- rhombohedral ordered In2S1.5Se1.5 (R32), -1.2% biaxial strain in the (10-10) plane: PBE (remark: without LO-TO splitting) highest optical phonon frequency at Γ 275 cm⁻¹
- HfSSe (P3m1), -3.6% biaxial strain in the (0001) plane: MACE-MPA-0+D3(BJ) (machine-learned potential) (remark: without LO-TO splitting) highest optical phonon frequency at Γ 332 cm⁻¹
- NaMg4LaP4 (P2/m): PBEsol (remark: without LO-TO splitting) highest optical phonon frequency at Γ 344 cm⁻¹
- InGaAl2N4 (P-42m): PBE (remark: without LO-TO splitting) highest optical phonon frequency at Γ 653 cm⁻¹
- tetragonal CaLiMg2 (P4/mmm), +2.4% biaxial strain in the (001) plane: PBE (remark: without LO-TO splitting) highest optical phonon frequency at Γ 285 cm⁻¹
- tetragonal Cu3Fe5 (I4/mmm): MACE-MPA-0 (machine-learned potential) (remark: without LO-TO splitting) highest optical phonon frequency at Γ 264 cm⁻¹
- trigonal ordered MoSe1.5Te0.5 (P3m1), -0.75% uniaxial strain along [0001]: PBE+D3(BJ) (remark: without LO-TO splitting) highest optical phonon frequency at Γ 343 cm⁻¹
- tetragonal BO4V (I-4), +1.6% uniaxial strain along [110]: PBEsol (remark: without LO-TO splitting) highest optical phonon frequency at Γ 1089 cm⁻¹
- rock-salt calcium telluride (Fm-3m), -2% uniaxial strain along [001]: PET-MAD-S 1.6 (machine-learned potential) (remark: without LO-TO splitting) highest optical phonon frequency at Γ 182 cm⁻¹
- trigonal In2Li (P-3m1): r2SCAN (remark: without LO-TO splitting) highest optical phonon frequency at Γ 312 cm⁻¹
- tetragonal ordered PbSi1.5Ge2.5 (I-4m2): rev-vdW-DF2 (remark: without LO-TO splitting) highest optical phonon frequency at Γ 356 cm⁻¹
- In2AsSb (P3m1): SevenNet-l3i5 (machine-learned potential) (remark: without LO-TO splitting) highest optical phonon frequency at Γ 197 cm⁻¹
- rhombohedral AlBiS3 (R3c): PBEsol (remark: without LO-TO splitting) highest optical phonon frequency at Γ 345 cm⁻¹
- tetragonal tungsten trioxide (P4/nmm), -2% biaxial strain in the (001) plane: SevenNet-0 (machine-learned potential) (remark: without LO-TO splitting) highest optical phonon frequency at Γ 1061 cm⁻¹
- cinnabar mercury telluride, +2.25% biaxial strain in the (0001) plane, other dimensions held: PBE+D3 (remark: without LO-TO splitting) highest optical phonon frequency at Γ 173 cm⁻¹ [measured: HgTe (zinc blende, F-43m): highest zone-centre phonon = 116 cm⁻¹ (film, 1.5 K, resonant Raman scattering)]
- orthorhombic Cu6GaGe (Pmm2): PET-OMAD-S (machine-learned potential) (remark: without LO-TO splitting) highest optical phonon frequency at Γ 242 cm⁻¹
- VW (Cmmm): PBEsol (remark: without LO-TO splitting) highest optical phonon frequency at Γ 280 cm⁻¹
- trigonal SSeTeZn3 (P3m1): SevenNet-l3i5 (machine-learned potential) (remark: without LO-TO splitting) highest optical phonon frequency at Γ 295 cm⁻¹
- monoclinic AlO6Sc2Y (Cm): MACE-MPA-0 (machine-learned potential) (remark: without LO-TO splitting) highest optical phonon frequency at Γ 773 cm⁻¹
- trigonal Be2MgP2 (P-3m1), -2.4% uniaxial strain along [11-20]: LDA (remark: without LO-TO splitting) highest optical phonon frequency at Γ 557 cm⁻¹
- zinc-blende magnesium selenide (F-43m): PBEsol (remark: without LO-TO splitting) highest optical phonon frequency at Γ 271 cm⁻¹
- BNbO4 (I41/amd): PBEsol (remark: without LO-TO splitting) highest optical phonon frequency at Γ 972 cm⁻¹
- rhombohedral antimony (R-3m), +2% biaxial strain in the (0001) plane: SevenNet-0 (machine-learned potential) (remark: without LO-TO splitting) highest optical phonon frequency at Γ 127 cm⁻¹ [measured: unstrained Sb (R-3m): highest zone-centre phonon = 155.8 cm⁻¹ (single crystal, 7 K, femtosecond pump-probe reflectivity)]
- monoclinic silicon (C2/m), +1.6% biaxial strain in the (001) plane: PBEsol (remark: without LO-TO splitting) highest optical phonon frequency at Γ 524 cm⁻¹ [measured: unstrained Si (Fd-3m): highest zone-centre phonon = 521 cm⁻¹ (at room temperature, by Raman spectroscopy)]